Computed values

| formula | space group | measured | functional | largest atomic moment [μB] | magnetisation [T] | lead of parallel spins over the best other order [meV per magnetic atom] |
|---|---|---|---|---|---|---|
| CoAs<sub>2</sub>O<sub>6</sub> | P-31m, trigonal | ordered moment = 2.66 μB (for Co, low-temperature neutron powder diffraction) | r²SCAN+U | 2.67 | 0.00 | -7 |